Simulation summary

Task: estimate the PBEsol result for SnSi2Ge3 [I-4m2] (+2% uniaxial strain along [001], other dimensions held).
Answer: computed direct band gap 0.150 eV

Task: estimate the r2SCAN result for YAl2Ga2 [I4/mmm] (remark: doubtful: it relaxed to a cell whose proportions differ from the given one's by over 8%).
Answer: atomic volume 20 Å3/atom

Task: estimate the r2SCAN result for KCuCl2 [I-42d] (+1.5% biaxial strain in the (001) plane).
Answer: a-axis length 7.223 Å, c 7.417 Å, density 2.979 g/cc, ⟨dNN⟩ 2.550 Å, shortest Cl–X distance (X in the first shell) 2.342 Å and maximum distance from Cl to its first-shell neighbors 2.342 Å

Q: What does B1WC give for HfZrSnSe6 [P312] (-1.5% biaxial strain in the (0001) plane)?
A: The computed E_gap is 0.7 eV.

Q: What does PBEsol give for Ag2CaSnS4 [I-42m] (remark: doubtful)?
A: The low-frequency dielectric constant is 10.

Q: What does PBEsol give for ordered Al0.25Ga0.75O [P1]?
A: The enthalpy of formation is -1.8 eV per atom.

Q: What does LDA give for La2Al2O2Se3S [Pmc21] (on the lattice of La2Ga2O2Se3S)?
A: The computed direct band gap is 1.611 eV.

Task: estimate the PET-OMat-S (machine-learned potential) result for FeCo4Pd [P2/m].
Answer: arithmetic mean of the Voigt and Reuss shear moduli 80.49 GPa, Young's modulus (Voigt–Reuss–Hill average) 197.4 GPa, ν_VRH 0.226, longitudinal sound speed in the polycrystalline material 4.954 km/s, vt (polycrystal) 2.947 km/s and θD from elastic constants 425.7 K

Q: What does r2SCAN give for CdAlSbSe [R3m]?
A: The average electron effective mass is 0.12 m_0.

Task: estimate the r2SCAN result for La2NSeF [C2/m].
Answer: enthalpy of formation -2.7 eV per atom

Task: estimate the LDA result for Ti2Pt2GePb [R3m].
Answer: direction-averaged hole mass mh (harmonic mean) 0.663 m_0, arithmetic mean of the Voigt and Reuss shear moduli 56.38 GPa, Young's modulus (Voigt–Reuss–Hill average) 151.2 GPa, C11 241.1 GPa and C12 120.9 GPa

Q: What does HSE06 give for ordered Cs3TeSe0.5S0.5 [P3]?
A: The lowest zone-center optical phonon frequency (negative if imaginary) is 39.00 cm-1.

Q: What does PET-OMAD-S (machine-learned potential) give for Mg2LaZn4 [I4/mmm] (remark: without LO-TO splitting)?
A: The highest Γ-point phonon frequency is 358 cm-1.

Task: estimate the r2SCAN+rVV10 result for Cr2InB2 [Cmmm] (+1.5% uniaxial strain along [010]).
Answer: DOS near EF (about ±0.2 eV) 0.705 states/eV per atom

Task: estimate the HISS result for CaFeOS [P21] (+2.4% biaxial strain in the (100) plane).
Answer: computed E_gap 4.0 eV
Experiment gives unstrained CaFeOS (polar hexagonal layered, CaZnOS type, P63mc) a band gap of 1.43 eV (powder, diffuse reflectance UV-visible spectroscopy).

Task: estimate the evGW0@r2SCAN result for B5N3PAs [Imm2] (at 6 GPa).
Answer: computed E_gap 1.3 eV

Task: estimate the SevenNet-l3i5 (machine-learned potential) result for Hf4CB3 [Pm-3m].
Answer: longitudinal sound speed in the polycrystalline material 5.561 km/s, vt (polycrystal) 3.202 km/s and θD from elastic constants 442.4 K

Q: What does r2SCAN give for K6AgAuO2 [P-6m2] (remark: without LO-TO splitting)?
A: The highest Γ-point phonon frequency is 394 cm-1.

Q: What does r2SCAN+D3(BJ)-ATM give for NiAs-type magnesium telluride?
A: The lowest zone-center optical phonon frequency (negative if imaginary) is 95.44 cm-1, the average ε∞ is 7.595, the direction-averaged n(0) is 2.756 and the optical anisotropy Δn (ne − no) is 0.013.

Task: estimate the MACE-MPA-0 (machine-learned potential) result for SrCaPt3Zn [R3m] (-0.75% uniaxial strain along [1-100]).
Answer: atomic volume 20 Å3/atom

Q: What does HISS give for TaW2Mo5 [I4/mmm] (remark: without LO-TO splitting)?
A: The highest Γ-point phonon frequency is 285 cm-1.

Task: estimate the PBEsol result for ordered Hg0.75Mg0.25S [P-43m] (remark: without LO-TO splitting).
Answer: highest Γ-point phonon frequency 326 cm-1

Task: estimate the PBEsol result for zincblende beryllia.
Answer: atomic volume 7 Å3/atom
Measurements on BeO (P63mc) find a volume of 6.90 Å³/atom (diffraction).

Q: What does PBEsol give for KAcPb2Se4 [I4/mmm]?
A: The bulk elastic modulus is 47 GPa.